Computed values

tetragonal CaBe2Ge2 [P4/nmm], (100) slab, 12.1 Å film by r2SCAN+D3(BJ) (remark: doubtful: it includes the strain energy of another functional's geometry) -> surface formation energy 1.19 J/m2
orthorhombic WMoGeSi3 [Amm2] by DFT-LDA (remark: doubtful: it includes the strain energy of another functional's geometry) -> formation enthalpy -0.39 eV atom⁻¹
triclinic GeO2 [P1] by DFT (PBEsol) -> highest Γ-point phonon frequency of the simulation cell 960.0 1/cm
WSiC2 [P3m1], Ga substituting for Si (site 2 of 3), 1 in 12 by r2SCAN+D3(BJ)-ATM -> DOS near EF (about ±0.4 eV) 0.317 states/eV per atom
trigonal InBPAs [P3m1], (11-20) slab, 5.6 Å film by revPBE -> electron affinity (EA) 4.65 eV
monoclinic ZrTa2Ga9 [C2/m], (100) slab, 13.8 Å film by DFT-LDA (remark: doubtful: it includes the strain energy of another functional's geometry) -> surface formation energy 1.57 J/m2
Hf4SeS7, 2D form by DFT-LDA -> electron affinity (EA) 5.41 eV
orthorhombic InGaSb2 [Pmn2_1] by DFT (PBEsol) -> V/N 31.5 A^3/atom
cubic Mg2Ge, (111) slab, 14.8 Å film by rSCAN -> surface formation energy 0.63 J/m2
rhombohedral Co2PtNi2 [R3m], (11-20) slab, 5.1 Å film by r2SCAN meta-GGA -> DOS near EF (about ±0.2 eV) 0.850 states/eV per atom, electron spin polarization in an energy window around EF -53.74 %, largest local spin magnetic moment μ_spin 2.125 μ_B
Ir by DFT (PBE) -> DOS near EF (about ±0.4 eV) 1.002 states/eV per atom, G_Hill 219.9 GPa, VRH Young's modulus 545.7 GPa, C11 585.8 GPa, C12 233.6 GPa, C44 255.1 GPa [observed: shear modulus = 220.6 GPa, Young's modulus = 524 GPa (annealed), C11 = 580 GPa (single crystal, 300 K), C12 = 242 GPa (fcc, 298 K), C44 = 256 GPa (single crystal, 300 K)]
trigonal Cr2C [P-3m1], (10-10) slab, 7.3 Å film by DFT (PBE) (remark: doubtful) -> DOS near EF (about ±0.2 eV) 0.844 states/eV per atom
rutile OsO2, (100) slab, 8.9 Å film by DFT (PBEsol) -> DOS near EF (about ±0.2 eV) 0.486 states/eV per atom
Si2CGe [Cm], (010) surface, 8.5 Å film by DFT (PBEsol) -> surface formation energy 1.11 J/m2
romarchite (SnO), 2D form, 2 layers by PBE+D3(BJ) -> IP 4.52 eV [observed: SnO (P4/nmm): ionisation energy = 4.65 eV (film, p-type, measured in air, photoelectron spectroscopy in air)]
rhombohedral SnGe9 [R3m], point defect Ga_{Sn}, 1 in 4 by PET-OMat-S (machine-learned potential) -> substitution energy -0.22 eV
tetragonal KAlF4 [I-4m2], (100) slab, 11.0 Å film by PBE+D3(BJ) -> electron affinity (EA) 2.30 eV
vacancy-ordered double perovskite Cs2TeCl6 [Fm-3m], (111) slab, 12.1 Å film by MACE-MPA-0 (machine-learned potential) -> surface formation energy 0.07 J/m2
TiZrSnS6, sheet by HSE06 hybrid DFT -> computed band gap 1.59 eV
monoclinic Ti5C2N3 [C2/m], (100) slab, 10.1 Å film by DFT (PBEsol) -> work function Φ 3.21 eV
trigonal HgSnNP [P3m1] by DFT (PBE) -> a-axis length 3.933 Å, unit-cell edge length c 6.538 Å, density ρ 6.906 g cm⁻³, mean nearest-neighbour (NN) spacing 2.259 Å, shortest interatomic distance d_min 2.057 Å
tetragonal MgSn3O4 [I4mm] by PBE+D3(BJ) -> computed lowest direct band-gap energy E_dir 1.868 eV
trigonal GaB2Al3N6 [P31m], neutral point defect Ga_{B}, 36-atom cell by DFT-LDA -> computed width of the largest electronic gap close to EF 4.012 eV, computed energy separation between the highest filled and lowest empty states 4.012 eV
α-TiBr3, 2D form, 1 layer by PBE+D3(BJ) -> work function Φ 4.96 eV